First-principles data

Within DFT (PBEsol), RuSi₃O₈ (Immm) is found to have a volume of 8.5 Å³ per atom. Ba2SnOS3 (Immm) was studied in r2SCAN meta-GGA (remark: doubtful), where its hole mass (harmonic mean over directions) equals 0.751 m_e. Nb3Sn2 (P4/mbm) was studied in DFT (PBEsol), where its volume equals 19.4 Å³ per atom. TaMnCoAl (F4̄3m) was studied in HSE03, where its calculated band gap equals 1.27 eV. Within SOGGA11, GaBr2 (C2/m) is found to have an electron effective mass of 0.59 electron masses. Within HSE06 hybrid DFT, MoAsP (P2/c) is found to have a calculated band gap of 0.00 eV. Within r2SCAN meta-GGA, Fe₂CrCSn (P4/mmm) (+2% biaxial strain in the (001) plane, other dimensions held) is found to have a magnetic moment of 1.38 μB per atom. Within r2SCAN+D3(BJ)-ATM, Ti3Mo3CN2 (P31m) (on the lattice of Zr3Ti3CN2) is found to have a calculated band gap of 0.00 eV. Within r2SCAN meta-GGA, MnFe₄Pt₃Ni₄ (Pmmm) is found to have a volume of 12.7 Å³ per atom. Within r2SCAN meta-GGA, cesium tetrafluoroargentate(III) (CsAgF₄) (P4/mmm) (remark: doubtful: two programs disagree under PBEsol) is found to have a reflectance at 589 nm of 20.90 %, a refractive index at 589 nm of 0.663 and an extinction coefficient at 589 nm of 0.766. Within rVV10, HfSnPt₂S₈ (P2/m) is found to have a lowest optical phonon at the zone centre (negative if imaginary) of 29.49 cm⁻¹. molybdenum (Mo) (Fm3̄m) was studied in PBEsol+DMFT, where its largest lasting moment of a d shell in the paramagnet equals 0.125 μB, its largest instantaneous moment of a d shell equals 1.775 μB and its mass enhancement of the quasiparticles equals 1.132. Within DFT (PBEsol), TiCu₂Al (P4/mmm) is found to have a volume of 13.4 Å³ per atom. Experiment gives TiCu2Al (Fm-3m) a volume of 13.66 Å³/atom (diffraction). Within HSEsol, L12 TiPd₃ (-3% biaxial strain in the (111) plane, other dimensions held) is found to have a calculated band gap of 0.00 eV. Within revTPSS, Cs₅AuO₂Te (P4/mmm) (-0.75% uniaxial strain along [001]) is found to have an onset of strong absorption (10 per μm) of 2.792 eV, a reflectance at 589 nm of 13.87 %, a refractive index at 589 nm of 2.185, an extinction coefficient at 589 nm of 0.053, a refractive index at 193 nm of 1.458 and an extinction coefficient at 193 nm of 0.983. Within HLE17, BaSrAgSb (F4̄3m) is found to have an onset of strong absorption (10 per μm) of 0.869 eV, a reflectance at 589 nm of 29.68 %, a refractive index at 589 nm of 2.886, an extinction coefficient at 589 nm of 1.147, a refractive index at 193 nm of 1.009 and an extinction coefficient at 193 nm of 1.285.